Simulation summary

Q: What does optB86b-vdW give for RhCu2Al3 (P-3m1, #164)?
A: The cell volume per atom is 13 Å³ per atom.

Q: What does PBEsol+D3 give for CsNa2P (Fm-3m)?
A: The cell volume per atom is 26 Å³ per atom.

Task: estimate the MACE-MPA-0 (machine-learned potential) result for Mg4HgS5 (R-3m, #166).
Answer: cell volume per atom 19 Å³ per atom

Task: estimate the DFT-PBEsol result for Mn14CrCo (P4/mmm, #123) (at 4 gigapascals).
Answer: cell volume per atom 10 Å³ per atom

Q: What does DFT-PBEsol give for Ti2Rh2GaAl (P-6m2, #187)?
A: The cell volume per atom is 14 Å³ per atom.

Q: What does DFT-r2SCAN give for La2Ni2SnSiN2 (P4mm, #99)?
A: The cell volume per atom is 17 Å³ per atom.

Q: What does MS0 give for Ga2AsTe (P63/mmc)?
A: The cell volume per atom is 21 Å³ per atom.

Task: estimate the DFT-r2SCAN result for ZrIrAl (P-62m, #189).
Answer: cell volume per atom 17 Å³ per atom

Task: estimate the DFT-PBEsol result for NaLiAgF6 (P-31c, #163).
Answer: cell volume per atom 13 Å³ per atom

Task: estimate the r2SCAN+D3(BJ)+SOC result for Mg3Lu4Al (P4/mmm, #123) (+1.2% isotropic strain within the (001) plane).
Answer: cell volume per atom 24 Å³ per atom

Q: What does DFT-PBEsol give for Cd2Pt6Si (C2/m, #12)?
A: The cell volume per atom is 17 Å³ per atom.

Task: estimate the DFT-r2SCAN result for Pb3SnS4 (Cmmm, #65).
Answer: cell volume per atom 26 Å³ per atom

Q: What does MACE-MPA-0+D3(BJ) (machine-learned potential) give for Mg5SSeTe3 (R3m, #160) (uniaxial [1-100] strain of -1.2%)?
A: The cell volume per atom is 29 Å³ per atom.

Q: What does MS1 give for chalcopyrite MgGeP2?
A: The cell volume per atom is 22 Å³ per atom.

Task: estimate the DFT-PBEsol result for Zr2Al3 (Fdd2).
Answer: cell volume per atom 18 Å³ per atom

Q: What does DFT-r2SCAN give for Ti2Pt3 (Cmcm, #63)?
A: The cell volume per atom is 16 Å³ per atom.

Task: estimate the r2SCAN+D3(BJ) result for C20H18 (C2) (at 3 GPa).
Answer: cell volume per atom 7 Å³ per atom
Experiment gives C20H18 (C2) at ambient pressure a volume of 9.16 Å³/atom (130 K, diffraction).

Q: What does MACE-MPA-0 (machine-learned potential) give for In2Ge2O7 (P43212, #96)?
A: The cell volume per atom is 13 Å³ per atom.
Experiment gives In2Ge2O7 (C2/m) a volume of 12.73 Å³/atom (300 K, diffraction).

Q: What does SevenNet-0 (machine-learned potential) give for VNi (I41/amd)?
A: The cell volume per atom is 12 Å³ per atom.

Q: What does DFT-PBEsol give for Ir5Ni (Cmmm)?
A: The cell volume per atom is 14 Å³ per atom.

Task: estimate the DFT (LDA) result for Se2S (P21, #4) (at 8 gigapascals).
Answer: cell volume per atom 20 Å³ per atom

Q: What does DFT-r2SCAN give for KAgCl3 (R-3c, #167) (initial space group R-3c)?
A: The cell volume per atom is 26 Å³ per atom.

Task: estimate the DFT-r2SCAN result for NbB (Pnma, #62).
Answer: cell volume per atom 11 Å³ per atom
Measurements on NbB (Cmcm) find a volume of 11.39 Å³/atom (diffraction).

Q: What does SG4 give for Ba2InGaO5 (Cm)?
A: The cell volume per atom is 16 Å³ per atom.

Task: estimate the HSE06+D3(BJ) result for MoW3S7Te (P3m1, #156).
Answer: cell volume per atom 17 Å³ per atom

Q: What does DFT-PBEsol give for Mn2PtAl3 (Pmmm) (spins up-down-up-down)?
A: The cell volume per atom is 13 Å³ per atom.

Q: What does DFT-r2SCAN give for Li2InICl2 (I-42m)?
A: The cell volume per atom is 27 Å³ per atom.

Task: estimate the DFT-PBEsol result for MgHg3S4 (R3m, #160) (uniaxial [1-100] strain of -1%).
Answer: cell volume per atom 25 Å³ per atom

Q: What does SOGGA give for Rb2NbBr4I2 (I4/mmm, #139)?
A: The cell volume per atom is 34 Å³ per atom.

Task: estimate the DFT-r2SCAN result for Pb4GeS2Se3 (R3m, #160).
Answer: cell volume per atom 27 Å³ per atom

Q: What does r2SCAN+D3(BJ) give for C4S6 (P21/c, #14) (-1% isotropic strain within the (010) plane)?
A: The cell volume per atom is 19 Å³ per atom.
In the lab, unstrained C4S6 (P21/c) shows a volume of 19.62 Å³/atom (293 K, diffraction).

Q: What does r2SCAN+rVV10 give for Hf4Se (Pm-3m, #221)?
A: The cell volume per atom is 23 Å³ per atom.